When Ge<sub>3</sub>N<sub>8</sub>Si<sub>3</sub> (space group R3) (-1.2% uniaxial strain along [0001]) is calculated with MACE-MPA-0 (machine-learned potential), the atomic volume is 10.7 A^3/atom.
We ran MACE-MPA-0 (machine-learned potential) on MnS (manganese(II) sulfide) (space group P6<sub>3</sub>/mmc) and found that its atomic volume is 16.9 A^3/atom. In the lab, MnS (F-43m) shows a volume of 21.95 Å³/atom (diffraction).
When Cs2CdSnCl6 (space group P4/mmm) is calculated with PET-OMAD-S (machine-learned potential), the lowest zone-center optical phonon frequency (negative if imaginary) is 29.68 1/cm.
We ran PBE on Mo<sub>4</sub>W<sub>3</sub> (space group Fmmm) (+1.6% biaxial strain in the (001) plane) and found that its atomic volume is 16.3 A^3/atom.
When FePtNi6 (space group P4/mmm) is calculated with EAM (force field) (remark: without LO-TO splitting), the highest-frequency Γ mode without LO–TO splitting is 308 1/cm.
When a two-dimensional structure of GaS (gallium(II) sulfide) (+1.5% uniaxial strain in its plane, at right angles to a shortest lattice vector) is calculated with PBE+D4, the valence band maximum below the vacuum level is 6.33 eV.
We ran PBE on FeMgO<sub>2</sub> (space group P4/mmm) and found that its atomic volume is 10.3 A^3/atom.
When L10 MnGa (space group P4/mmm) is calculated with LDA, the magnetic moment is 1.22 μB/atom.
We ran rVV10 on Al<sub>2</sub>Ge<sub>2</sub>Te<sub>5</sub> (space group P-3m1) and found that its ρ<sub>calc</sub> is 5.450 g/cm^3, its mean distance to the closest neighbouring atom is 2.899 Å, its lattice constant a is 4.162 Å, its lattice parameter c is 17.00 Å and its ⟨d⟩ from the Al site to its 3 NNs is 2.760 Å.
When LaTaO<sub>4</sub> (lanthanum tantalate) (space group P-4m2) is calculated with LDA, the formation energy from the elements is -3.34 eV per atom.
We ran PBE on Cu<sub>2</sub>SeTe (space group P-6m2) (-3% biaxial strain in the (0001) plane) and found that its lowest zone-center optical phonon frequency (negative if imaginary) is 90.49 1/cm.
When Cu<sub>3</sub>NiTi<sub>2</sub>W<sub>2</sub> (space group I4mm) is calculated with EAM (force field) (remark: doubtful: it relaxed to a cell whose proportions differ from the given one's by over 8%), the elastic stiffness constant C<sub>44</sub> is 93.91 GPa.
We ran LDA on CrB (chromium monoboride) (space group Cmcm) and found that its D(E) averaged from about 0.2 eV below to about 0.2 eV above E<sub>F</sub> is 0.678 states/eV per atom and its mean Fermi speed is 3.349 10⁵ m/s.
We ran r2SCAN on MgPb (space group Pmma) (+3% biaxial strain in the (001) plane) (remark: doubtful) and found that its mean Fermi speed is 11.25 10⁵ m/s and its elastic strain energy is 7.827 meV/atom.
We ran MACE-MPA-0 (machine-learned potential) on N<sub>3</sub>Ru<sub>2</sub>Ta<sub>4</sub> (space group C2/m) (+0.75% biaxial strain in the (001) plane) and found that its atomic volume is 12.8 A^3/atom.
When HfN<sub>3</sub>TiV (space group P-3m1) is calculated with r2SCAN, the ρ<sub>calc</sub> is 8.912 g/cm^3, the mean distance to the closest neighbouring atom is 2.137 Å, the lattice constant a is 3.050 Å, the lattice parameter c is 14.77 Å and the ⟨d⟩ from the V site to its 6 NNs is 2.100 Å.
When BiInLi<sub>2</sub>S<sub>4</sub> (space group C2/m) is calculated with vdW-DF, the atomic volume is 21.8 A^3/atom.
We ran SCAN on TiNbO4 (space group Pmma) (remark: doubtful: the average over energy may be far from the value at the Fermi level itself, and can even change the other way) and found that its D(E) averaged from about 0.4 eV below to about 0.4 eV above E<sub>F</sub> is 0.595 states/eV per atom.
When GeNi<sub>4</sub>Si<sub>3</sub> (space group R3) (-0.5% biaxial strain in the (0001) plane) is calculated with SevenNet-l3i5 (machine-learned potential), the atomic volume is 11.9 A^3/atom.
When MoOsTa<sub>2</sub> (space group Fm-3m) is calculated with PBE (remark: without LO-TO splitting), the highest-frequency Γ mode without LO–TO splitting is 226 1/cm.
When TiO<sub>2</sub> (titania) (space group P3<sub>1</sub>21) (on the lattice of SnO2) is calculated with GLLB-SC (remark: doubtful), the directional harmonic mean hole mass ⟨1/m<sub>h</sub>*⟩⁻¹ is 2.797 m_e. As measured, unstrained TiO2 (anatase, I41/amd) has a hole mass of 0.8 m_e.
When ZrSiC2 (space group R3m) is calculated with PET-MAD-S 1.6 (machine-learned potential), the atomic volume is 13.4 A^3/atom.
We ran PBE on NbSi<sub>4</sub>Ti<sub>3</sub> (space group Pmmm) and found that its lattice constant a is 3.585 Å, its b-axis length is 4.405 Å, its lattice parameter c is 7.582 Å, its ρ<sub>calc</sub> is 4.838 g/cm^3, its mean distance to the closest neighbouring atom is 2.601 Å and its d<sub>min</sub>(Si–first shell) is 2.583 Å.
When B3 aluminium phosphide (+2% biaxial strain in the (001) plane) is calculated with HSE06@PBE, the calculated smallest direct gap is 3.848 eV. Experimentally, unstrained AlP (zincblende, F-43m) has a smallest direct gap of 3.63 eV (at zone centre, extrapolated to 0 K).